Crystal; Symmetry; System; Theory; Remark; Result; observed
InGaS₂; -; two-dimensional crystal, in-plane strain: +1%, biaxial; DFT (PBE); -; "mean distance to the nearest neighbour 2.473 Å; height between the outermost atoms 4.908 Å; shortest distance from S to its first shell of neighbours 2.425 Å; longest distance from S to its first shell of neighbours 2.521 Å"; -
TiS₃ (titanium trisulphide); -; two-dimensional crystal; DFT (PBEsol); -; electron affinity 5.15 eV; -
MgZn2O3; Cm; +3.6% biaxial strain in the (100) plane; r2SCAN meta-GGA; -; volume 12.2 Å³/atom; -
BN (boron nitride); P6₃/mmc, no. 194; -; rVV10; -; volume 9.2 Å³/atom; volume 9.04 Å³/atom (diffraction)
TaNb₃C₃; R3m, no. 160; +0.5% isotropic strain within the (0001) plane; DFT (PBE); -; "lattice constant a 3.155 Å; lattice constant c 30.66 Å; density 9.342 g/cm³; mean distance to the nearest neighbour 2.204 Å; shortest distance from Ta to its first shell of neighbours 2.152 Å; longest distance from Ta to its first shell of neighbours 2.152 Å"; -
In₆P₅As; P3m1, no. 156; -; DFT (PBE); -; hole mass (harmonic mean over directions) 0.109 m_e; -
TaW; Cmmm, no. 65; -; MACE-MPA-0 (machine-learned potential); -; volume 17.0 Å³/atom; -
Zr₃HfO₈; P4̄m2, no. 115; -; DFT (PBE); -; calculated band gap 4.16 eV; -
TiHf₂NbO₈; P2, no. 3; -; MACE-MPA-0 (machine-learned potential); -; volume 13.5 Å³/atom; -
stannite CZGeSe; I4̄2m, no. 121; -; r2SCAN meta-GGA; doubtful: the gap is so narrow that the bands may be crossed or inverted; calculated smallest direct gap 0.090 eV; Cu2ZnGeSe4 (I-4): band gap 1.38 eV (powder, diffuse reflectance)
Si₅GeN₈; Pm, no. 6; -; DFT (PBE); -; "lattice constant a 7.721 Å; lattice constant b 2.956 Å; lattice constant c 7.745 Å; density 3.518 g/cm³; mean distance to the nearest neighbour 1.750 Å; β of the conventional cell 119.8 °"; -
Co₂Ir; I4/mmm, no. 139; at 5 GPa; PW91; -; "density of states within about 0.4 eV of the Fermi level 1.422 states/eV per atom; largest spin moment on one atom 1.435 μB"; -
Hg₅ZnP₂BiAs; Amm2, no. 38; -; DFT (PBE); -; volume 27.2 Å³/atom; -
CaTi₂SnO₆; P4/mmm, no. 123; in the PbTi₂SnO₆ lattice; MACE-MPA-0+D3(BJ) (machine-learned potential); without LO-TO splitting; highest zone-center phonon 754 cm-1; -
rhombohedral perovskite lanthanum aluminium oxide; -; +3% isotropic strain within the (112̄0) plane; DFT (PBEsol); -; electron effective mass 0.57 m_e; -
LuRu₃C; Pm3̄m, no. 221; +1.2% isotropic strain within the (110) plane; r2SCAN meta-GGA; -; "density of states within about 0.2 eV of the Fermi level 0.579 states/eV per atom; energy relative to the unstrained cell 5.774 meV/atom; mean in-plane stress, positive in tension 5.405 GPa"; -
CuNi₂O₃; C2/m, no. 12; -2.4% uniaxial strain parallel to [001]; SevenNet-l3i5 (machine-learned potential); -; "energy relative to the unstrained cell 3.091 meV/atom; uniaxial stress, positive in tension -4.240 GPa"; -
LuIn3; Pm-3m; -; DFT-LDA; doubtful; mean Fermi velocity 7.127 10⁵ m/s; -
AlBSb₂; C2/m, no. 12; -; rVV10; -; mean distance from the Sb site to its first shell of neighbours 2.341 Å; -
TiNbSi4; Pmma; -1.5% biaxial strain in the (001) plane; r2SCAN meta-GGA; -; volume 14.3 Å³/atom; -
Li₂Ta₄O₁₁; R3̄c, no. 167; -; DFT (PBEsol); -; hole mass (harmonic mean over directions) 1.262 m_e; -
MgCu3S4; P4mm; at 8 GPa; DFT (PBE); -; volume 16.1 Å³/atom; -
Pb2TiSnO6; Pmm2; -; HSEsol; -; calculated smallest direct gap 3.020 eV; -
Hf2ZrCN2; C2/m; Immm order; r2SCAN meta-GGA; -; density of states within about 0.4 eV of the Fermi level 0.258 states/eV per atom; -